Q: What does SevenNet-l3i5 (machine-learned potential) give for lanthanum bismuth aluminum oxide (LaBiAl₂O₆) [R3]?
A: The lowest zone-center optical phonon frequency (negative if imaginary) is 89.15 cm⁻¹.

Task: estimate the DFT-HSE06 result for BaGeP₂S₈ [C2/m] (remark: doubtful).
Answer: theoretical band gap 0.32 eV

Task: estimate the SevenNet-l3i5 (machine-learned potential) result for AsBa₂Mg₄P₂Sb [I4mm].
Answer: volume 31.0 Å^3/atom

Q: What does DFT-HSE06 give for CaBi intermetallic [P6₃/mmc] (+1.6% biaxial strain in the (0001) plane, other dimensions held) (remark: doubtful: the k-points may have missed a band edge, or a crossing of bands)?
A: The theoretical band gap is 0.20 eV.

Task: estimate the DFT-r2SCAN result for Zr2Sb2S [I4/mmm].
Answer: ΔHf -0.65 eV atom⁻¹

Q: What does DFT-HSE06 give for BiTaO₄ (bismuth tantalate) [Cmc2₁]?
A: The theoretical minimum direct band gap is 4.401 eV.
As measured, BiTaO4 (P-1) has a band gap of 2.77 eV (powder, UV-visible diffuse reflectance).

Q: What does AK13 give for ilmenite cadmium metastannate [R3̄]?
A: The ε∞ (isotropic average) is 3.936 and the directionally averaged long-wavelength refractive index is 1.984.

Task: estimate the DFT-r2SCAN result for galena (lead sulfide) (-2% biaxial strain in the (111) plane).
Answer: volume 26.1 Å^3/atom
As measured, unstrained PbS (Fm-3m) has a volume of 25.91 Å³/atom (150 K, diffraction).

Task: estimate the DFT-HSE06 result for Al₃GaO₁₀Si₂ [Pnn2].
Answer: theoretical minimum direct band gap 6.414 eV

Task: estimate the DFT-r2SCAN result for lanthanum copper gold germanide (La₄CuAu₂Ge) [Pmm2].
Answer: theoretical band gap 0.00 eV

Task: estimate the SevenNet-l3i5 (machine-learned potential) result for Lu6CoO12 [R-3].
Answer: volume 12.6 Å^3/atom

Task: estimate the DFT-r2SCAN result for vanadium rhodium silicide (V₅RhSi₂) [P4̄m2] (on the lattice of V5RhGa2).
Answer: avg. NN distance rNN 2.424 Å and mean distance d_avg of the 12 nearest atoms from the Si site 2.652 Å

Q: What does DFT-PBEsol give for calcium palladium oxide (CaPdO₃) [Cmcm] (remark: doubtful)?
A: The low-frequency dielectric constant is 15.6.

Q: What does GFN1-xTB (tight binding) give for graphite (carbon) [P6₃/mmc] (+2.4% shear strain between [11-20] and [0001])?
A: The energy relative to the unstrained structure is 0.016 meV/atom and the shear stress component is 0.026 GPa.

Task: estimate the DFT-r2SCAN result for Ag2InBSe4 [I-4].
Answer: theoretical minimum direct band gap 1.090 eV

Q: What does DFT (LDA) give for Al2B [P-3m1] (on the lattice of Al2C)?
A: The N(E) within ~0.2 eV of EF is 0.351 states/eV per atom and the ⟨vF⟩ is 8.897 10⁵ m/s.